CdGa2S4 (space group Fd-3m), -2.4% uniaxial strain along [001]
functional: mBJ
effective mass of electrons: 0.48 m_0
experiment: unstrained CdGa2S4 (I-4): electron mass 0.19 m_e (single crystal, in the basal plane, 10 K, analysis of measured exciton spectra)

AsNbPTa (space group Imm2, No. 44), +4.5% shear strain between [001] and [010]
functional: WC
calculated energy gap: 0.0 eV

TiO2 (space group P3121), -0.8% uniaxial strain along [1-100]
functional: DFT (LDA)
calculated energy gap: 3.4 eV
experiment: unstrained TiO2 (tetragonal): band gap 3.1 eV

GeO3Ti (space group Amm2, No. 38)
functional: DFT-PBE
lowest q = 0 optical phonon frequency ν_opt (minus sign if imaginary): -167.2 cm-1